Task: estimate the r2SCAN meta-GGA result for the KB<sub>4</sub>C<sub>2</sub>N<sub>3</sub>(100) surface [Amm2] (remark: may be polar).
Answer: surface energy 0.53 J/m²

Task: estimate the r2SCAN+rVV10 result for CsTiTe<sub>2</sub> [R-3m] (remark: the magnetic order is undecided).
Answer: net magnetic moment 0.00 μB per atom

Task: estimate the HSE06 hybrid DFT result for Ca<sub>3</sub>TeSe<sub>2</sub> [P6<sub>3</sub>/mmc].
Answer: calculated least direct gap 3.17 eV and calculated band gap with spin-orbit coupling 2.00 eV

Task: estimate the r2SCAN meta-GGA result for CaSn<sub>2</sub>As<sub>2</sub> [R-3m].
Answer: volume 26.4 Å³ per atom

Q: What does r2SCAN+rVV10 give for AgMgPS<sub>4</sub> [I-4]?
A: The formation energy is -0.66 eV per atom.

Q: What does r2SCAN meta-GGA give for Ti<sub>2</sub>TaC<sub>2</sub>N [P6<sub>3</sub>/mmc]?
A: The shear modulus is 212 GPa and the Young's modulus is 514 GPa.

Task: estimate the r2SCAN meta-GGA result for fcc Ca [Fm-3m].
Answer: volume 43.1 Å³ per atom
In experiments on it, the volume is 43.93 Å³/atom (298 K, diffraction).

Task: estimate the r2SCAN meta-GGA result for PaFe<sub>2</sub>Ga<sub>2</sub>C [P4/mmm].
Answer: formation energy -0.22 eV per atom

Task: estimate the r2SCAN meta-GGA result for Ni<sub>9</sub>Pd<sub>2</sub>B<sub>10</sub> [C2/m].
Answer: calculated band gap 0.00 eV

Q: What does r2SCAN meta-GGA give for ordered Hf<sub>0.75</sub>Zr<sub>0.25</sub>O<sub>2</sub> [I-42m]?
A: The density is 9.37 g/cm³, the energy above competing phases is 43 meV/atom and the cohesive energy is 7.70 eV/atom.

Task: estimate the HSE06 hybrid DFT result for HfSn<sub>2</sub>O<sub>4</sub> [P4<sub>2</sub>/mbc].
Answer: formation energy -2.21 eV per atom

Task: estimate the r2SCAN meta-GGA result for Al<sub>14</sub>Si<sub>3</sub>N<sub>18</sub> [P3m1].
Answer: formation energy -1.49 eV per atom